First-principles data

At the HSE06 level, OsAs2 (Pnnm) (on the lattice of FeAs2) shows a calculated smallest direct gap of 1.791 eV. At the PBEsol level, trigonal Cd2LaGe2 (P-3m1) (remark: without LO-TO splitting) shows a highest optical phonon frequency at Γ of 178 cm⁻¹. Experimentally, unstrained InP (F-43m) has a band gap of 1.35 eV (300 K). At the PBEsol level, InP (+3% strain applied along the [001] axis) shows a calculated smallest direct gap of 0.437 eV. According to PBEsol, tetragonal Al3SbAs2 (I-4m2) (remark: without LO-TO splitting) has a highest optical phonon frequency at Γ of 365 cm⁻¹. At the PBEsol level, cubic TiAgRhRu (F-43m) shows a D_calc of 10.21 g/cm3, an average nearest-neighbor distance ⟨dNN⟩ of 2.668 Å, a length of lattice vector a of 6.162 Å and an average Ti-site bond length (8 nearest neighbors) of 2.668 Å. Experimentally, CdSe (sphalerite, F-43m) at ambient pressure has a band gap of 1.7 eV (300 K, direct). At the GW (G₀W₀@PBE) level, sphalerite-type CdSe (pressurized to 4 GPa) shows a calculated band gap of 1.5 eV. In experiments on Mg3As2 (Pn-3m), the volume is 22.70 Å³/atom (diffraction). According to PBEsol, beta-Mg3As2 (P-3m1) has a cell volume per atom of 21 A^3/atom. At the SCAN level, cubic perovskite TaKO3 (-2.4% biaxial strain parallel to (001)) (remark: doubtful) shows a harmonic mean of the directional hole effective masses of 1.438 m0. When SrCl2 (Fm-3m) at ambient pressure is measured, the band gap is 7.5 eV (Cl K and L2). At the PBE0@PBE level, fluorite-type SrCl2 (Fm-3m) (at 1 GPa) shows a calculated smallest direct gap of 7.605 eV. According to LDA, cubic double perovskite WMgBa2O6 has a calculated smallest direct gap of 2.899 eV. According to PBEsol, trigonal MoWGe (P3m1) (remark: doubtful) has a density of states N(E) averaged over approximately EF ± 0.2 eV of 0.722 states/eV per atom. At the PW91 level, B32 AlLi (-1.5% strain applied along the [111] axis) shows a density of states N(E) averaged over approximately EF ± 0.2 eV of 0.169 states/eV per atom, a mean Fermi speed of 5.497 10⁵ m/s, an orientationally averaged unscreened plasma frequency of 2.858 eV, an ωp ∥ c of 2.462 eV, a ρ0λ averaged over transport directions of 35.80 10⁻¹⁶ Ω m² and a (ρλ)_ab of 31.68 10⁻¹⁶ Ω m².